Simulation summary

| crystal | space group | case | method | result | measured |
|---|---|---|---|---|---|
| AlNaTe₂ | I4/mcm, No. 140 | uniaxial [100] strain of +3% | DFT (PBEsol) | c-axis length 6.769 Å; ρ_calc 4.523 g cm⁻³; mean NN distance 2.824 Å; shortest Te–neighbor distance in the first coordination shell 2.647 Å; distance from tellurium to the furthest atom in its first coordination sphere 2.647 Å | unstrained AlNaTe2 (I4/mcm): c = 6.71 Å |
| N₂NbV | Pmma, No. 51 | +1.5% biaxial strain parallel to (010), zero out-of-plane strain | DFT (PBE) | mean NN distance 2.161 Å; shortest N–neighbor distance in the first coordination shell 2.156 Å; distance from nitrogen to the furthest atom in its first coordination sphere 2.189 Å | - |
| Bi₂O₉Pb₄ | P3̄m1, No. 164 | - | MACE-MPA-0 (machine-learned potential) | lowest zone-center optical phonon frequency (negative if imaginary) -158.6 cm⁻¹ | - |
| Cd5ZnS3Se3 | P3m1 | +1% biaxial strain in the (0001) plane, other dimensions held | PBE+D4 | E(ε) − E(0) 1.884 meV atom⁻¹; average in-plane stress (tensile positive) 1.120 GPa | - |
| YFe3GaBi | P-6m2 | on the lattice of YRu3GaBi | DFT (PBEsol) | mean NN distance 2.624 Å; average nearest-neighbor distance at the 8-coordinate Fe site 2.706 Å | - |
| AlGaO₆W | P4̄2₁m, No. 113 | - | DFT (r2SCAN) | calculated VBM–CBM gap 1.78 eV | - |
| ordered Ba₀.₅Sr₀.₅Sn₀.₇₅Si₁.₂₅ | Cm, No. 8 | - | revTPSS | DOS within ~0.4 eV of E_F 0.209 states/eV per atom | - |
| BiSbSe3 | - | sheet, -1% biaxial strain in its plane | DFT (PBEsol) | lowest zone-center optical phonon frequency (negative if imaginary) 46.66 cm⁻¹ | - |